Computed values

1. HfZr4Zn in #123: HSE06 DOS within ~0.2 eV of E_F 1.035 states/eV per atom
2. K3RbIn2Sb2 in Pm, on the lattice of K3RbAg2Sb2: PBEsol average nearest-neighbor distance 3.214 Å, average distance from the In site to its 2 nearest neighbors 2.975 Å
3. BaRuAs in #129: AM05 (remark: doubtful: it relaxed to a cell whose proportions differ from the given one's by over 8%) lowest ω_opt(Γ) (< 0 if imaginary) 76.20 cm⁻¹
4. Zr3RuPt2 in P4/mmm: r²SCAN lattice parameter along the a axis 3.251 Å, c-axis length 10.36 Å, calculated density 11.61 g/cm³, average nearest-neighbor distance 2.844 Å, mean nearest-neighbour (NN) distance of zirconium for a coordination number of 8 2.876 Å
5. Al4SnSb2Te in #121: PBEsol average volume per atom 29.6 Å3/atom
6. Zr3BN in R-3: r²SCAN calculated density 6.297 g/cm³, average nearest-neighbor distance 2.301 Å, lattice parameter along the a axis 5.791 Å, c-axis length 16.26 Å, average distance from the B site to its 6 nearest neighbors 2.394 Å
7. WTaTiC3 in P-6: AM05 DOS within ~0.2 eV of E_F 0.921 states/eV per atom
8. A15 V3Au in #223, +2.4% biaxial strain in the (001) plane: HSE06 (remark: doubtful: the average over energy may be far from the value at the Fermi level itself, and can even change the other way) DOS within ~0.2 eV of E_F 0.790 states/eV per atom
9. HfMoS3Te in #156, at 2 GPa: rVV10 average volume per atom 21.0 Å3/atom
10. Th2As2Se in #164: SevenNet-0 (machine-learned potential) Hill shear modulus 14.70 GPa, VRH-averaged elastic modulus E 41.72 GPa, elastic stiffness constant C11 98.93 GPa, elastic stiffness constant C12 83.54 GPa, elastic stiffness constant C13 61.71 GPa, elastic stiffness constant C33 167.4 GPa
11. FrAu2CuSe2 in #12, -2% uniaxial strain along [010]: HSE06 theoretical direct gap E_g,dir 2.461 eV
12. Ca6ZrSe8 in #225, -2.4% biaxial strain in the (111) plane: r²SCAN energy relative to the unstrained structure 9.173 meV/atom, average in-plane stress (σ_xx + σ_yy)/2 (tensile > 0) -2.321 GPa
13. Fe2Pd in #227: PET-OMat-S (machine-learned potential) polycrystalline longitudinal sound velocity 5.076 km s⁻¹, S-wave velocity of the polycrystalline material 2.753 km s⁻¹, Θ_D (elastic) 389.4 K
14. W2CSi in #25: r²SCAN average volume per atom 13.1 Å3/atom
15. MgHgZnSe3 in #156: HSE06 lowest ω_opt(Γ) (< 0 if imaginary) 31.58 cm⁻¹
16. PbGe2Br6 in #12: rVV10 enthalpy of formation -0.97 eV per atom
17. SiC in #12, -1.2% uniaxial strain along [100]: r²SCAN average volume per atom 10.7 Å3/atom [observed: unstrained SiC (51-layer polytype, R3m): volume = 10.34 Å³/atom (diffraction)]
18. SrMgAuAg in #160: MACE-MPA-0 (machine-learned potential) Hill shear modulus 19.33 GPa, VRH-averaged elastic modulus E 49.16 GPa, elastic stiffness constant C11 76.32 GPa, elastic stiffness constant C12 31.03 GPa, elastic stiffness constant C13 19.54 GPa, elastic stiffness constant C33 44.95 GPa
19. ZnO2 in Pa-3: LDA (remark: doubtful: it includes the strain energy of another functional's geometry) enthalpy of formation -1.05 eV per atom [observed: formation enthalpy = -300 kJ/mol, or -1.04 eV/atom]
20. ordered ZnS0.25Se0.5Te0.25 in #121: r²SCAN (remark: without LO-TO splitting) highest-frequency Γ mode without LO–TO splitting 292 cm⁻¹
21. ordered Cs0.5Rb0.5LaO2 in #187: PBEsol bulk elastic modulus 71 GPa
22. SrIn2I4 in #12: rVV10 S-wave velocity of the polycrystalline material 1.042 km s⁻¹, Θ_D (elastic) 99.87 K
23. Ca2MgIn3Zn4 in #21: LDA DOS within ~0.4 eV of E_F 0.401 states/eV per atom
24. B2NP in #115, +0.8% biaxial strain in the (001) plane: GFN1-xTB (tight binding) reciprocal of the direction-averaged inverse hole effective mass 0.408 m_e, energy relative to the unstrained structure 1.670 meV/atom, average in-plane stress (σ_xx + σ_yy)/2 (tensile > 0) 3.725 GPa